DFT results

Formula & Space group & Case & Method & Remark & Highest Γ-point phonon frequency [1/cm] & observed \\
\hline
TaNbPd10 & C2/m & - & r2SCAN & without LO-TO splitting & 224 & - \\
Al$_2$PAsO$_8$ & Cmmm & +3.6% shear strain between [001] and [100] & PBEsol & without LO-TO splitting & 867 & - \\
nitrous oxide (N$_2$O) & Pnma & at 4 GPa & HSE06+D3 & without LO-TO splitting & 2525 & - \\
alumina (Al$_2$O$_3$) & Cmc2$_1$ & - & PBEsol & without LO-TO splitting & 1036 & Al2O3 (corundum, R-3c): highest zone-centre phonon = 751 cm⁻¹ (ceramic, Raman backscattering) \\
CdLa$_3$O & Pm$\bar{3}$m & +1% uniaxial strain along [110] & r2SCAN & without LO-TO splitting & 338 & - \\
CaLa$_2$Ga & P4mm & - & PET-MAD-S 1.6 (machine-learned potential) & without LO-TO splitting & 163 & - \\
RuCoNiAl$_3$ & P4mm & +2% biaxial strain in the (110) plane, other dimensions held & HSE06 & without LO-TO splitting & 387 & - \\
La2PtSe & R-3m & - & PBEsol & without LO-TO splitting & 152 & - \\
VCr$_3$B$_2$ & Fmm2 & - & PBEsol & without LO-TO splitting & 682 & - \\
Ge$_4$S$_2$Se$_5$Te & P3m1 & - & rVV10 & without LO-TO splitting & 321 & - \\
MgRuGa & Pmmm & +2.4% biaxial strain in the (100) plane & SG4 & without LO-TO splitting & 303 & - \\
FrGaS$_2$ & C2/c & - & PET-MAD-S 1.6+D3(BJ) (machine-learned potential) & without LO-TO splitting & 385 & - \\